Computed values

Formula, Space group, Case, Method, Remark, Result, measured
radium strontium sulfide RaSr2S3, "P-3m1, trigonal", -, HISS, -, calculated Eg (direct) 4.003 eV; hole eff. mass (directional harmonic avg.) 0.643 m_0, -
Ti5In2Sn intermetallic, "I4/mmm, tetragonal", -, PBEsol, -, DOS within ~0.4 eV of EF 1.044 states/eV per atom, -
TaCo, Cmcm, "(110) surface, 4.2 Å film", PET-OMAD-S (machine-learned potential), -, surface energy σ 2.56 J m⁻², -
silver aluminum selenide, "R-3m, rhombohedral", -, MACE-MPA-0 (machine-learned potential), -, mean atomic volume 23.6 Å^3/atom, AgAlSe2 (I-42d): volume 23.83 Å³/atom (diffraction)
Mg2Ir3Zn3 intermetallic, "Amm2, orthorhombic", "(010)-oriented surface, 5.9-Å-thick slab", HSE06, -, electron work function 4.67 eV, -
niobium iron boride Nb2FeB2, "P4/mbm, tetragonal", "neutral antisite Fe on the Nb sublattice, relative to the pure elements, supercell of 30 atoms", SCAN+rVV10, doubtful: it includes the strain energy of another functional's geometry, energy of formation 2.05 eV, -
RhNiAl2 intermetallic, "Fm-3m, cubic", "(110)-oriented surface, 4.1-Å-thick slab", HSE03+SOC, -, calculated bandgap energy 0.00 eV, -
Ta4WRu intermetallic, "P4/mmm, tetragonal", "(110)-oriented surface, 6.8-Å-thick slab", r2SCAN, -, average nearest-neighbour interatomic distance 2.697 angstrom; vertical distance between the film's topmost and bottommost nuclei 4.499 angstrom; minimum distance between any two atoms 2.586 angstrom, -